{"formula": "MgZn4Se2Te3", "sg": "R3m, no. 160", "xc": "DFT (r2SCAN)", "cell volume per atom [Å3/atom]": 27.1}
{"formula": "Cu3Co4Ni5", "sg": "Pmm2, no. 25", "case": "external pressure of 10 GPa", "xc": "SevenNet-0 (machine-learned potential)", "cell volume per atom [Å3/atom]": 10.6}
{"formula": "SiSe2 (silicon diselenide)", "sg": "P-3m1, no. 164", "measured": "SiSe2 (Ibam): volume 28.25 Å³/atom (diffraction)", "xc": "DFT (LDA)", "cell volume per atom [Å3/atom]": 20.5}
{"formula": "Y3Al3Ta2O14", "sg": "C2, no. 5", "xc": "DFT (r2SCAN)", "cell volume per atom [Å3/atom]": 13.7}
{"formula": "TaMnNi5Rh", "sg": "Pmmm", "case": "+0.8% uniaxial strain along [010]", "xc": "DFT (r2SCAN)", "cell volume per atom [Å3/atom]": 12.2}
{"formula": "LaAlF6", "sg": "Fm-3m, no. 225", "case": "uniaxially strained by +2% along [110]", "xc": "CHGNet 0.3.0 (machine-learned potential)", "cell volume per atom [Å3/atom]": 18.0}
{"formula": "PbHgTe2", "sg": "Amm2, no. 38", "case": "external pressure of 4 GPa", "xc": "rev-vdW-DF2", "cell volume per atom [Å3/atom]": 28.7}
{"formula": "Hf3NiN", "sg": "Cmcm, no. 63", "xc": "PET-OMAD-S (machine-learned potential)", "cell volume per atom [Å3/atom]": 15.2}